With DFT-PBEsol, we obtain for tetragonal ScPb$_2$AsO$_6$ (space group P4/mmm) (at the lattice parameters of LuPb$_2$AsO$_6$) a mean distance to the nearest neighbour of 2.117 Å and a mean distance from the Sc site to its 6 nearest neighbours of 2.098 Å.
Calculations on orthorhombic ordered MoS$_{1.5}$Te$_{0.5}$ (space group Ima2) with MACE-MPA-0 (machine-learned potential) yield a volume of 20.3 Å³/atom.
Calculations on rhombohedral CdNiSeTe (space group R3m) with DFT-PBEsol yield a volume of 24.3 Å³/atom.
With DFT-PBEsol, we obtain for orthorhombic WMo$_2$ (space group Fmmm) a lattice constant a of 3.141 Å, a lattice constant b of 4.444 Å, a lattice constant c of 13.31 Å, a density of 13.43 g/cm³, a mean distance to the nearest neighbour of 2.715 Å and a shortest distance from W to its first shell of neighbours of 2.721 Å.
Calculations on orthorhombic K$_5$VO$_4$ (space group Pmmn) with PBE+U yield a net moment of 0.20 μB/atom.
Calculations on orthorhombic GeS (space group Pnma) (-2% [001] uniaxial strain) with rev-vdW-DF2 yield a lattice constant a of 10.59 Å, a lattice constant b of 3.716 Å, a lattice constant c of 4.191 Å, a density of 4.216 g/cm³, a mean distance to the nearest neighbour of 2.455 Å and a shortest distance from Ge to its first shell of neighbours of 2.455 Å. In experiments on GeS (orthorhombic layered, Pnma), a = 10.494, b = 3.642, c = 4.305 Å (single crystal, 300 K, single-crystal XRD, on the paper's own axes). In experiments on unstrained GeS (orthorhombic, Pnma), the density is 4.24 g/cm³.
Calculations on hexagonal Na$_6$PBi (space group P$\bar{6}$m2) with DFT-PBEsol yield an energy of formation of -0.33 eV/atom.
Calculations on rhombohedral Ge$_2$ZrTiO$_6$ (space group R3m) with MACE-MPA-0 (machine-learned potential) yield a lowest optical phonon at the zone centre (negative if imaginary) of 77.25 cm⁻¹.